Simulation summary

When a (001)-oriented surface of TiN (6.3-Å-thick slab) is calculated with WC, the density of states within about 0.2 eV of the Fermi level is 0.397 states/eV per atom.

When monoclinic Mg2Be4PN3 (Cm) is calculated with PET-OMAD-S (machine-learned potential), the bulk modulus is 130 GPa.

We ran LDA on B1 CdO and found that its lattice constant a is 4.640 Å. As measured, it has a = 4.697 Å (diffraction).

We ran PBE on a film with its surfaces parallel to the (100) planes of Y3Au2 (t ≈ 8 Å, outermost Au atoms replaced with Cu) and found that its work function is 3.3 eV.

When the (11-20) surface of KCrS2 (R-3m) (5.4 Å film) is calculated with r2SCAN, the largest spin moment on one atom is 3.188 μB.

We ran MACE-MPA-0+D3(BJ) (machine-learned potential) on monoclinic Zr2SnGeSi2N8 (Pm) and found that its highest zone-centre vibration of the computed cell is 794.7 cm⁻¹.

We ran PBE on neutral Se on the Sb site (next to 3 S and 3 Se) in a sheet of Sb2SSeTe (35 atoms per supercell) (remark: doubtful) and found that its ionization energy is 5.3 eV.

When monoclinic Pb3CdZnSe5 (Cm) is calculated with PBE, the volume is 27 Å³/atom.

We ran PBE+D3(BJ) on a sheet of GaS (P-6m2) (2 layers) and found that its electron affinity is 3.8 eV.

When rhombohedral CsGeCl3 is calculated with SevenNet-l3i5+D3(BJ) (machine-learned potential), the volume is 31 Å³/atom.

We ran PBEsol on a S-for-As substitution in pyrite-type PtAs2 (1 out of 16) and found that its calculated gap between filled and empty levels is 0.000 eV.

We ran PBE+D3(BJ) on neutral Li at an interstitial site in orthorhombic NbWSe4 (Pmmn) (24-atom cell, μi = μi(pure element)) and found that its defect formation energy is -1.8 eV.

We ran HSE06 on tetragonal Li2Zn2AsP (P-4m2) (remark: doubtful: it includes the strain energy of another functional's geometry) and found that its energy of mixing from LiZnP and LiZnAs in the F-43m structure is 4.451 meV/atom.

We ran PBEsol on monoclinic Hg4SeTe2S (Pm) (remark: doubtful) and found that its shear modulus (Hill average) is 14.34 GPa, its Young's modulus (Hill average) is 39.06 GPa, its Poisson's ratio (Hill average) is 0.362, its longitudinal speed of sound in a polycrystal is 2.893 km/s, its transverse speed of sound in a polycrystal is 1.347 km/s and its elastic Debye temperature is 144.2 K.

When neutral O at an interstitial site in Pt (27-atom cell, μi = μi(pure element)) is calculated with PBE (remark: doubtful: it includes the strain energy of another functional's geometry), the defect formation energy is 3.2 eV.

We ran PBEsol on a (010)-oriented surface of orthorhombic HfTaNbC3 (Imm2) (11.2-Å-thick slab) and found that its surface energy is 1.9 J/m2.

When monoclinic YInScAlN4 (Cm) is calculated with LDA, the volume is 14 Å³/atom.

We ran SevenNet-0 (machine-learned potential) on Hf4ZrAl3 (P-6m2) and found that its volume is 20 Å³/atom.

When vacancy-ordered double perovskite Rb2SnCl6 is calculated with PBE0@PBE, the calculated band gap is 4.6 eV. Experimentally, Rb2SnCl6 (Fm-3m) has an optical gap of 4.42 eV (powder, diffuse reflectance).

When a (110) film of InAs (about 13 Å thick, with Sb for the outermost As) is calculated with PBE0@PBE, the electron affinity is 3.9 eV.

When a (010)-oriented surface of orthorhombic HfZr2TiO8 (Cmmm) (3.4-Å-thick slab) is calculated with r2SCAN, the surface energy is 2.1 J/m2.

When manganosite (MnO) is calculated with PBE (remark: not the ground state), the lattice constant a is 4.444 Å, the density is 5.370 g/cm³, the mean distance to the nearest neighbour is 2.222 Å and the shortest distance between two atoms is 2.222 Å. When it is measured, a = 4.445 Å (rock-salt, listed as Mn1-xO) and the density is 5.37 g/cm³ (manganosite, cubic).

We ran rev-vdW-DF2 on a neutral Zr vacancy defect (next to 6 N) in trigonal HfZr2CN2 (P3m1) (24 atoms per supercell) and found that its density of states within about 0.4 eV of the Fermi level is 0.183 states/eV per atom.

We ran TPSS on a Br-for-S substitution (site 2 of 3) in orthorhombic Cd8S7Se (Cmmm) (1 out of 14) and found that its calculated gap between filled and empty levels is 0.000 eV.

When cubic Cs3RbH4 (Pm-3m) is calculated with PBEsol, the mean electronic relative permittivity is 3.210.

We ran HSE06+D3(BJ) on 6H-CdI2 (P-3m1) and found that its calculated band gap is 3.1 eV. In experiments on CdI2 (phase not stated), the band gap is 3.1 eV (bulk).

When MoFeAl6 (C2/m) is calculated with SevenNet-l3i5 (machine-learned potential) (remark: doubtful: it relaxed to a cell whose proportions differ from the given one's by over 8%), the energy of formation is -0.3 eV/atom.

We ran SevenNet-l3i5 (machine-learned potential) on the (100) surface of BaTa2O6 (Pbam) (9.1 Å film) and found that its surface energy is 0.7 J/m2.

When Heusler TiRu2Al (Fm-3m) is calculated with rev-vdW-DF2 (remark: doubtful), the density of states within about 0.4 eV of the Fermi level is 0.720 states/eV per atom.

We ran r2SCAN on monoclinic Hf2ZrTiS2Se6 (Cm) (remark: doubtful: it includes the strain energy of another functional's geometry) and found that its energy of formation is -1.6 eV/atom.

We ran RPBE on the (0001) surface of LiAg2 (P-3m1) (6.8 Å film) and found that its density of states within about 0.2 eV of the Fermi level is 0.327 states/eV per atom.

When a (100)-oriented surface of monoclinic Au5CuSn6 (C2/m) (19.8-Å-thick slab) is calculated with PBEsol, the work function is 4.6 eV.